Within LDA+U, Hf3VS8 (space group P-3m1) is found to have a largest on-site spin moment of 1.770 μB.
Within PET-OMat-S (machine-learned potential), MnP-type chromium phosphide (space group Pnma) (+0.75% (001) biaxial strain) is found to have a ΔE vs. the undeformed cell of 1.473 meV atom⁻¹ and an average in-plane stress (tensile positive) of 2.520 GPa.
Within GFN1-xTB (tight binding), trigonal ordered Al$_{0.5}$In$_{0.5}$As (space group P$\bar{3}$m1) is found to have a volume of 21.4 A^3/atom.
orthorhombic ordered AlAs$_{0.5}$Sb$_{0.5}$ (space group Pmn2$_1$) (fixed Ga$_2$AsSb cell) was studied in r2SCAN (remark: without LO-TO splitting), where its maximum zone-center phonon frequency (no LO-TO splitting) equals 373 cm⁻¹.
Within MEAM (force field), orthorhombic Co$_3$Fe$_3$Ni$_2$ (space group Pmmm) (P = 4 GPa) is found to have a volume of 11.1 A^3/atom.
rhombohedral CdMnO$_6$Ti$_2$ (space group R$\bar{3}$) (R$\bar{3}$ configuration, 100% heteroatomic pairs) was studied in PBE+rVV10L+U, where its net spin moment equals 0.50 μB/atom.
Within PBEsol, rhombohedral GeO$_6$SnZn$_2$ (space group R3) (-1.6% (0001) biaxial strain) is found to have a lattice strain Δd/d$_0$ of the (0001) planes of 1.486 %.
PdNiGeSi (space group Pmn21) (+4.5% biaxial strain in the (001) plane) was studied in PBE, where its longest Pd bond length in the first coordination shell equals 3.107 angstrom and its lattice strain Δd/d$_0$ of the (001) planes equals -4.855 %.
Within RPBE, cubic AgCs$_2$F$_6$Mn (space group Fm$\bar{3}$m) is found to have a D(E) averaged from about 0.2 eV below to about 0.2 eV above E$_F$ of 0.248 states/eV per atom, a near-E$_F$ spin polarization of 100 % and a largest on-site spin moment of 3.686 μB.
Within PBE+U, NiAs-type MnSe (space group P63/mmc) (+3% biaxial strain in the (0001) plane) is found to have a frequency of the lowest Γ-point optical mode (negative values denote imaginary frequencies) of 87.18 cm⁻¹.
hexagonal C$_2$HfSi (space group P6$_3$mc) (P = 7.5 GPa) was studied in WC, where its computed band gap equals 0.94 eV.
Within PBE+D3(BJ), trigonal S$_2$Se$_2$SnV (space group P3m1) (+2% (0001) biaxial strain) is found to have a lattice strain Δd/d$_0$ of the (0001) planes of -2.040 %.
Within PBEsol, rhombohedral HfTa$_4$C$_5$ (tetratantalum hafnium pentacarbide) (space group R$\bar{3}$m) is found to have a unit cell dimension a of 3.162 angstrom, a unit cell dimension c of 38.69 angstrom, a crystallographic density D$_x$ of 14.31 g/cc and an average nearest-neighbor distance ⟨d$_{NN}$⟩ of 2.227 angstrom.
ZnSiO3 (space group Cm) was studied in PBEsol (remark: doubtful), where its hole conductivity effective mass (directional harmonic mean) equals 1.454 m_e.
A 2D sheet of NbTe$_4$W was studied in PW91, where its work function Φ equals 4.93 eV.
monoclinic MoSe$_2$Te$_2$W (space group Cm) (uniaxial strain ∥ [010]: +1.2%) was studied in rev-vdW-DF2, where its volume equals 23.2 A^3/atom.
rhombohedral AsBrMg$_2$ (space group R3m) (P = 2 GPa) was studied in vdW-DF-cx, where its volume equals 27.4 A^3/atom.
tetragonal As$_2$Ga$_2$InP (space group I$\bar{4}$m2) was studied in PBEsol, where its CBM effective mass equals 0.03 m_e.
Within PBE+D3(BJ), KYBiTaO6 (space group P4mm) is found to have a CBM effective mass of 0.45 m_e.
Within PBEsol, hexagonal GaMn$_6$Sn (space group P$\bar{6}$m2) (uniaxial strain ∥ [0001]: -0.8%) is found to have a unit cell dimension a of 5.241 angstrom, a unit cell dimension c of 4.134 angstrom, a crystallographic density D$_x$ of 8.747 g/cc, an average nearest-neighbor distance ⟨d$_{NN}$⟩ of 2.464 angstrom, a minimum first-shell distance around Ga of 2.591 angstrom and a longest Ga bond length in the first coordination shell of 2.626 angstrom.
Within PBE, cubic GeTe (space group Fm-3m) is found to have a computed band gap of 0.15 eV. As measured, GeTe (R3m) has an optical gap of 0.8 eV (crystalline, approximate absorption edge, probably Burstein-shifted above the true gap).
orthorhombic O$_4$TiV (space group Pnc2) was studied in r2SCAN, where its D(E) averaged from about 0.4 eV below to about 0.4 eV above E$_F$ equals 0.293 states/eV per atom, its near-E$_F$ spin polarization equals 99.48 % and its largest on-site spin moment equals 1.010 μB.
Within SevenNet-l3i5 (machine-learned potential), trigonal ordered PbS$_{0.5}$Se$_{0.5}$ (space group P$\bar{3}$m1) is found to have a formation energy from the elements of -0.47 eV/atom.
rhombohedral MgGeO$_3$ (magnesium metagermanate) (space group R32) (-2.4% (0001) biaxial strain) was studied in PBEsol, where its volume equals 9.4 A^3/atom. When unstrained MgGeO3 (C2/c) is measured, the volume is 10.88 Å³/atom (293 K, diffraction).